Crystal & Space group & System & Functional & Remark & Maximum spin magnetic moment on a single atom [Bohr magnetons] & expt. \\
\hline
manganese pyrovanadate & C2/m & - & r²SCANh & - & 3.805 & Mn2V2O7 (alpha, triclinic, P-1): ordered moment 5.19 μB (single crystal, for Mn, 4 K, single-crystal neutron diffraction refinement) \\
LiH2N & C2 & neutral vacant H site (Va(H)) (site 2 of 2), 32-atom cell & r2SCAN & doubtful: two programs disagree under PBEsol & 0.596 & - \\
rutile vanadium dioxide & P4_2/mnm & (001)-oriented surface, 5.7 Å film & PBE+U & - & 1.052 & - \\
Rb2NaCoF6 & Fm-3m & - & r2SCAN & - & 3.210 & - \\
Pb6Zr3Ti3O17Cl & Cm & - & PBE & doubtful & 0.097 & - \\
Ba2CoWO6 & Fm-3m & - & PBEsol & - & 2.588 & ordered moment 2 μB (cubic double perovskite, rock-salt ordered, powder, for Co, 2 K, neutron diffraction) \\
TaMo3S5Se3 & P3m1 & - & rev-vdW-DF2 & doubtful & 0.088 & - \\
chalcopyrite beryllium silicon nitride & - & neutral native N interstitial (N(i)), 32-atom cell & r2SCAN & doubtful & 0.519 & - \\